DFT results

| Compound | Symmetry | Case | Method | Remark | Calculated smallest direct gap [eV] | observed |
|---|---|---|---|---|---|---|
| BiSbTe3 | P2/m, No. 10 | two-dimensional crystal, 2 layers | DFT-HSE06 | - | 0.749 | - |
| β-PtI2 | P21/c | (001) surface, 13.4 Å film | DFT (LDA) | - | 0.686 | - |
| Mg2CdZnO4 | P3m1, No. 156 | - | HSE06@PBE | - | 2.356 | - |
| (11-20)-oriented BaGeF6 surface | R-3m, No. 166 | 11.2 Å film | HSE06@PBE | - | 7.880 | - |
| ZnTe | F-43m | (110) surface, 10.9 Å film | PBE+D3(BJ) | - | 1.713 | bulk ZnTe (F-43m): band gap 2.26 eV |
| wurtzite MgO | - | - | HSE06+D3(BJ) | - | 5.095 | MgO (Fm-3m): band gap 7.8 eV (direct) |
| (11-20)-oriented SrFCl surface | P63/mmc, No. 194 | 6.2 Å film | HSE06@PBE | - | 6.166 | - |
| B2AlN3 | I-4m2 | - | SCAN | - | 4.105 | - |
| TlGaGe2Te2 | R3m, No. 160 | - | r²SCAN+rVV10 | doubtful: the gap is so narrow that the bands may be crossed or inverted | 0.261 | - |
| BiTaTe4 | Pmn21 | (100) surface, 5.8 Å film | DFT-PBEsol | - | 0.488 | - |
| Ge3Si | P3m1, No. 156 | - | DFT-r2SCAN | - | 0.306 | - |
| BN | Fmm2, No. 42 | two-dimensional crystal, 2 layers | HSE06@PBE | - | 5.756 | BN (hexagonal (layered), P63/mmc): smallest direct gap 6.42 eV (film, 300 K, photocurrent excitation spectroscopy) |